Computed values

* rhombohedral boron carbide [R$\bar{3}$m]: LAK volume 7 Å³/atom
* Li$_{2}$PtGa [F$\bar{4}$3m]: DFT (PBE) volume 14 Å³/atom; vs measured: volume 13.97 Å³/atom (diffraction)
* ordered Mg$_{0.5}$Zn$_{0.5}$O [R$\bar{3}$m], ordering with R$\bar{3}$m symmetry, 12% of pairs unlike: rigid-ion Morse (force field) volume 9 Å³/atom
* MgFeO$_{2}$ [Pmmm], (001) plane strained biaxially by -0.5%: MACE-MPA-0 (machine-learned potential) (remark: doubtful) volume 11 Å³/atom
* ordered Sn$_{0.2}$Si$_{0.8}$C [R3m], +1.6% uniaxial deformation along [0001]: DFT (PBE) volume 12 Å³/atom
* CdInAlO4 [R3m], at 5 GPa: PET-MAD-S 1.6 (machine-learned potential) volume 12 Å³/atom
* Ni2HgSi [P4/mmm]: PET-OMat-S (machine-learned potential) volume 13 Å³/atom
* ordered TaW$_{0.25}$Mo$_{0.75}$N$_{2}$ [C2/m], (010) plane strained biaxially by +2.25%: PET-OMat-S (machine-learned potential) volume 11 Å³/atom
* rock-salt barium oxide: PET-MAD-S 1.6+D3(BJ) (machine-learned potential) volume 21 Å³/atom
* HfV$_{2}$SnO$_{8}$ [I$\bar{4}$2m]: PBE+U volume 11 Å³/atom
* cubic SrNbO$_{3}$, (001) plane strained biaxially by -0.75%: MACE-MPA-0 (machine-learned potential) volume 13 Å³/atom; vs measured: unstrained SrNbO3 (Pnma): volume 13.07 Å³/atom (diffraction)
* KCoF3 [P4/mmm], -3% uniaxial strain along [100]: AM05 volume 13 Å³/atom; vs measured: unstrained KCoF3 (Pm-3m): volume 13.49 Å³/atom (diffraction)
* TaReMoP$_{3}$ [Amm2]: DFT (PBEsol) volume 14 Å³/atom
* chromium nitride [I4/mmm], (100) plane strained biaxially by +2.4%: DFT (PBEsol) volume 9 Å³/atom; vs measured: unstrained CrN (Fm-3m): volume 8.92 Å³/atom (diffraction)
* lithium calcium aluminum fluoride [P$\bar{3}$1c], (0001) plane strained biaxially by +2%: PET-OMAD-S (machine-learned potential) volume 12 Å³/atom; vs measured: unstrained LiCaAlF6 (P-31c): volume 11.57 Å³/atom (diffraction)
* Tb2FeGe3 [Pnma]: DFT (PBE) volume 20 Å³/atom